First-principles data

| Crystal | Symmetry | System | Functional | Remark | Atomic volume [Å^3/atom] | measured |
|---|---|---|---|---|---|---|
| Cs₂SnI₆ (cesium tin(IV) iodide) | Fm3̄m | - | DFT-LDA | - | 40 | volume 43.67 Å³/atom (293 K, diffraction) |
| BaSrTi₂O₆ (BST50) | P4/mmm | - | PET-OMAD-S (machine-learned potential) | - | 12 | - |
| AgCuAl | Imm2 | at 6 GPa | GGA-PBEsol | - | 14 | - |
| CsTlF₃ | Fm3̄m | - | GGA-PBEsol | - | 21 | - |
| Sn₅S₂Se₃ | R3̄m | - | PET-OMat-S (machine-learned potential) | - | 27 | - |
| InGaO3 | Cm | - | DFT-LDA | - | 12 | InGaO3 (P63/mmc): volume 11.42 Å³/atom (diffraction) |
| MoPt2-type VPt2 | Immm | - | GGA-PBEsol | - | 14 | volume 14.39 Å³/atom (diffraction) |
| Ga₂AlAs₂Sb | Cm | - | GGA-PBE | - | 26 | - |
| RuNi₂Cu | R3m | - | GGA-PBEsol | - | 12 | - |
| Sc₂InN₃ | P3̄m1 | (0001) biaxial strain, ε = +1.2% | GGA-PBE | - | 12 | - |
| NiZnSn₂ | P3̄m1 | (0001) biaxial strain, ε = -3% | DFT-LDA | - | 17 | - |
| HfZrW₄ | F4̄3m | - | GGA-PBEsol | - | 18 | - |
| Cu₂InAlSe₄ | P3̄m1 | +1.5% uniaxial strain parallel to [112̄0] | DFT-LDA | - | 23 | - |
| L10 NiCu | - | - | GGA-PBE | - | 11 | - |
| Si₃C₂Sn | P3m1 | - | GGA-PBE | - | 16 | - |
| Cs₂PtI₆ (cesium platinum iodide) | Fm3̄m | - | MACE-MPA-0+D3(BJ) (machine-learned potential) | - | 42 | volume 40.73 Å³/atom (diffraction) |
| Ga2AsSb | P3m1 | - | GGA-PBEsol | - | 26 | - |
| W₄Se₅Te₃ | Cm | (100) biaxial strain, ε = +0.8% | PET-OMAD-S+D3(BJ) (machine-learned potential) | - | 21 | - |
| CuGaAsBr | I2₁2₁2₁ | - | GGA-PBE | - | 25 | - |
| rutile tin dioxide | P4₂/mnm | - | GGA-PBE | - | 13 | volume 11.91 Å³/atom (diffraction) |
| NbN (niobium nitride) | P6₃mc | - | GGA-PBEsol | - | 13 | NbN (Fm-3m): volume 10.52 Å³/atom (diffraction) |
| B₃P₂As | I4̄m2 | -0.5% uniaxial strain parallel to [100] | r2SCAN+D3(BJ) | - | 12 | - |
| Si₂CGe | I4̄2d | (001) biaxial strain, ε = +2% | GGA-PBEsol | - | 15 | - |
| face-centered cubic magnesium | - | - | GGA-PBEsol | doubtful | 23 | Mg (P63/mmc): volume 23.24 Å³/atom (diffraction) |